DFT results

We ran PBEsol on AgCo4Sn5 in P4/mmm, #123 and found that its average DOS within approximately ±0.2 eV of the Fermi level is 0.719 states/eV per atom, its DOS spin polarization near E_F is -47.89 % and its maximum local spin moment is 0.684 μ_B.
We ran PBEsol on Mg2Cd5Te7 in R3m (+2.25% biaxial strain in the (0001) plane) and found that its V/N is 34.9 Å^3/atom.
When La2NbO8Ta in P-1, #2 is calculated with r2SCAN, the calculated E_g (direct) is 4.108 eV.
When Ca2O6SnZr in Pmm2, #25 is calculated with HSE06, the electron effective mass is 0.41 mₑ.
When IrNiZn6 in Pmm2, #25 is calculated with MACE-MPA-0 (machine-learned potential), the V/N is 13.7 Å^3/atom.
We ran SevenNet-0 (machine-learned potential) on Cd4STe3 in P3m1 and found that its modulus of rigidity (Hill average) is 8.99 GPa, its E_VRH is 24.81 GPa, its C11 is 45.24 GPa, its C12 is 29.82 GPa, its C13 is 26.67 GPa and its C33 is 53.34 GPa.
We ran PBEsol on Br6Cs2U in Fm-3m, #225 and found that its formation energy is -1.70 eV/atom.
We ran rVV10 on Ca2CrIO3 in P4/nmm, #129 (on the lattice of Ca2CrO3Br) and found that its magnetic moment is 0.43 μB per atom.
When MnGa2BiO8 in Cmmm is calculated with optB86b-vdW+U, the magnetic moment is 0.17 μB per atom.
We ran PBEsol on Al8AuGa4La2Pt in I4/mmm, #139 and found that its average DOS within approximately ±0.4 eV of the Fermi level is 0.241 states/eV per atom, its modulus of rigidity (Hill average) is 55.23 GPa, its E_VRH is 139.1 GPa, its C11 is 149.2 GPa, its C13 is 68.19 GPa and its C33 is 155.9 GPa.
We ran r2SCAN on Ni3GeS4 in Pc and found that its average DOS within approximately ±0.4 eV of the Fermi level is 0.607 states/eV per atom and its energy relative to the I-42m ordering is 23.60 meV/atom.
When S3SnTeZr in P3m1, #156 is calculated with LDA, the formation energy is -0.95 eV/atom.
When Ba4SnF10 in I4/m is calculated with r2SCAN, the electron effective mass is 1.17 mₑ.
When 4H-SnS2 in P63mc (+1% uniaxial strain along [11-20]) is calculated with DD-r²SCANH, the calculated bandgap energy is 2.41 eV. When unstrained SnS2 (4-layer polytype, P63mc) is measured, the band gap is 2.22 eV (optical absorption).
We ran rMS-RPBEl on Ge2InTe3 in Immm, #71 and found that its average DOS within approximately ±0.2 eV of the Fermi level is 0.344 states/eV per atom.
We ran PBEsol on AuV in P4/mmm, #123 and found that its B_0 is 202 GPa.
We ran LDA on TiMoRu2 in P4/mmm (-1.6% biaxial strain in the (100) plane) and found that its ⟨v_F⟩ is 4.076 10⁵ m/s.
We ran TM on BiSb5Se6Te3 in P3m1, #156 and found that its calculated bandgap energy is 0.61 eV.
When MnSe in Cmcm is calculated with LDA (remark: not the ground state), the calculated bandgap energy is 0.00 eV. Experiment gives MnSe (NaCl type, Fm-3m) a band gap of 2.5 eV.
We ran PET-OMAD-S (machine-learned potential) on CuSnSb in F-43m and found that its V/N is 22.5 Å^3/atom.
When Ir2Rh4Al3Ga3 in Pmmm (+2.4% uniaxial strain along [100]) is calculated with r2SCAN, the longest Al bond length in the first coordination shell is 2.606 Å and the mean lateral strain ε_lat is -0.935 %.
We ran r2SCAN on Fe2HgPd12Zn in I4/mmm, #139 (spins ferromagnetic) and found that its magnetic moment is 0.60 μB per atom.
We ran PET-OMat-S (machine-learned potential) on Mg4RhPdGe2 in P-6m2 and found that its V/N is 17.9 Å^3/atom.
When Al4GaSb5 in I-4m2, #119 is calculated with HSE06, the V/N is 29.3 Å^3/atom.